Computed values

r²SCAN+rVV10 run on cesium scandium platinum phosphide CsScPt₄P₂ in P4/mmm finished: average volume per atom = 21.4 Å³ per atom
r2SCAN run on scandium rhodium silicide ScRh₃Si₇ in R-3c finished: average volume per atom = 14.6 Å³ per atom [measured: volume = 14.56 Å³/atom (diffraction)]
r2SCAN run on GaSi2As in R3m finished: average volume per atom = 21.4 Å³ per atom
PBEsol run on BiSb in Fm-3m finished: average volume per atom = 31.2 Å³ per atom
r2SCAN run on intermetallic LiTiIn₂ in P4/mmm finished: average volume per atom = 18.6 Å³ per atom
rev-vdW-DF2 run on KNbO2 in P63/mmc finished: average volume per atom = 12.6 Å³ per atom
r2SCAN run on intermetallic BaPd₂Tl₂ in I4/mmm finished: average volume per atom = 25.9 Å³ per atom
r²SCAN+rVV10 run on potassium cadmium vanadium oxide KCd₄V₃O₁₂ in C2/c finished: average volume per atom = 13.8 Å³ per atom
r2SCAN run on SrAl(HF₂)F₄ in C2 finished: average volume per atom = 11.4 Å³ per atom
r2SCAN run on Sr₃SnSe₂S₂ in Cm finished: average volume per atom = 29.3 Å³ per atom
HSE06 run on CuGaSi₂As₄ in I-42m finished: average volume per atom = 21.1 Å³ per atom
r²SCAN+rVV10 run on CsPSe₃ in Pbcm finished: average volume per atom = 32.6 Å³ per atom
r²SCAN+rVV10 run on indium monotelluride (InTe) in C2/m finished: average volume per atom = 32.2 Å³ per atom [measured: InTe (Fm-3m): volume = 29.22 Å³/atom (diffraction)]
r2SCAN run on calcium magnesium tin oxide CaMgSn₂O₆ in R3 finished: average volume per atom = 12.2 Å³ per atom
vdW-DF-cx run on TmOBr in R-3m finished: average volume per atom = 19.9 Å³ per atom
r2SCAN run on calcium silver germanide CaAg₂Ge₂ in I4/mmm finished: average volume per atom = 20.4 Å³ per atom [measured: volume = 20.49 Å³/atom (diffraction)]
r2SCAN run on K2SCl6 in Fm-3m finished: average volume per atom = 25.8 Å³ per atom
r²SCAN+rVV10 run on cesium yttrium mercury selenide CsYHgSe₃ in Cmcm finished: average volume per atom = 30.9 Å³ per atom [measured: volume = 30.65 Å³/atom (153 K, diffraction)]
r2SCAN run on rubidium calcium tantalum oxide RbCaTaO₄ in R-3 finished: average volume per atom = 20.2 Å³ per atom
r2SCAN run on CsCu2Br3 in Cmcm finished: average volume per atom = 29.4 Å³ per atom [measured: volume = 29.52 Å³/atom (diffraction)]
r²SCAN+D3 run on barium pernitride (BaN₂) in P4₂/mnm finished: average volume per atom = 19.7 Å³ per atom [measured: BaN2 (C2/c): volume = 18.39 Å³/atom (295 K, diffraction)]
r2SCAN run on magnesium tungsten rhenium oxide Mg₂WRe₂O₁₂ in Pbcn finished: average volume per atom = 17.1 Å³ per atom
LDA run on magnesium molybdate (MgMoO₄) in Cmcm finished: average volume per atom = 12.5 Å³ per atom [measured: MgMoO4 (C2/m): volume = 13.23 Å³/atom (293 K, diffraction)]
PBEsol run on NaScAl6 in Fm-3m finished: average volume per atom = 17.5 Å³ per atom
r²SCAN+rVV10 run on thallium silver cadmium selenide TlAgCdSe₂ in I-4m2 finished: average volume per atom = 25.4 Å³ per atom
r2SCAN run on sodium copper oxide NaCu₃O₂ in R-3m finished: average volume per atom = 14.5 Å³ per atom
r2SCAN run on Li₂GeS₂ in P2₁/m finished: average volume per atom = 20.0 Å³ per atom
r²SCAN+rVV10 run on K₂Al₂As₂O₇ in P3 finished: average volume per atom = 15.9 Å³ per atom
r²SCAN+rVV10 run on La₂Te₂S in Cmc2₁ finished: average volume per atom = 33.2 Å³ per atom
r2SCAN run on Cs2Ra2SnTe in P21/m finished: average volume per atom = 51.4 Å³ per atom
r2SCAN run on Cs₂OsO₄F₂ in Cmc2₁ finished: average volume per atom = 19.6 Å³ per atom
r2SCAN run on KBa2Nb3O10 in Cmcm finished: average volume per atom = 15.2 Å³ per atom